Simulation summary

formula  symmetry  case  experiment  method  result
KRuO4  I41/a  -  ordered moment 0.57 μB (for Ru, 3.5 K, neutron powder diffraction)  GGA-PBEsol  D(E) averaged from about 0.4 eV below to about 0.4 eV above EF 0.600 states/eV per atom; spin polarization ratio near the Fermi energy 40.34 %; largest on-site spin moment 0.409 μB
BiAgLa2  No. 123  neutral Bi-site vacancy (VBi), simulation box of 32 atoms  -  HSE  D(E) averaged from about 0.4 eV below to about 0.4 eV above EF 0.781 states/eV per atom
Y2ZnSb4  P-4m2  -  -  DFT-LDA  D(E) averaged from about 0.4 eV below to about 0.4 eV above EF 0.310 states/eV per atom
SnIn3Au2  No. 115  neutral In-site vacancy (VIn) (site 3 of 3), simulation box of 24 atoms  -  r2SCAN+rVV10  D(E) averaged from about 0.4 eV below to about 0.4 eV above EF 0.328 states/eV per atom
Zr4BTe4  No. 12  P at the Te position (PTe) (4-fold site), 1 in every 12 substituted  -  optPBE-vdW  D(E) averaged from about 0.4 eV below to about 0.4 eV above EF 0.396 states/eV per atom
AgGa6Sn  P4/mmm  Au substituting for Ag, 1 in 4  -  vdW-DF-cx  D(E) averaged from about 0.4 eV below to about 0.4 eV above EF 0.366 states/eV per atom
D022 Al3Nb  No. 139  Na at the Al position (NaAl) (site 2 of 2), x_Na = 3.7%  -  r2SCAN+SOC  D(E) averaged from about 0.4 eV below to about 0.4 eV above EF 0.272 states/eV per atom
V3Ti4C2N5  No. 2  neutral Ti-site vacancy (v_Ti) (site 1 of 2), simulation box of 28 atoms  -  r2SCAN+D3(BJ)  D(E) averaged from about 0.4 eV below to about 0.4 eV above EF 0.398 states/eV per atom